DFT results

hexagonal ZnRbCO$_3$F (P$\bar{6}$m2, #187), fixed KZnCO$_3$F cell by DFT-LDA → calculated bandgap 1.40 eV
tetragonal ordered Sc$_{0.5}$Ga$_{0.5}$N (P4/mmm, #123) by HSEsol → calculated bandgap 0.57 eV
tetragonal MgSO$_4$ (I$\bar{4}$, #82) by DFT (PBE) → calculated bandgap 5.54 eV
Sr3MgHF7 (Amm2) by HSE06@PBE → calculated bandgap 5.49 eV
cubic ZrPbO$_3$ (Pm$\bar{3}$m, #221), fixed PbTiO$_3$ cell by DFT (PBE) → calculated bandgap 2.47 eV
NbMo2GeSi5 (Cm, No. 8) by DFT (PBEsol) → calculated bandgap 0.00 eV
orthorhombic BaGe (Cmcm, #63), -2% uniaxial deformation along [001] by DFT (PBE) → calculated bandgap 0.00 eV
AgAlO2 (P63/mmc), +3% biaxial strain in the (0001) plane by GW (G0W0@PBEsol) → calculated bandgap 2.83 eV [observed: unstrained AgAlO2 (Pna21): band gap 2.95 eV (powder)]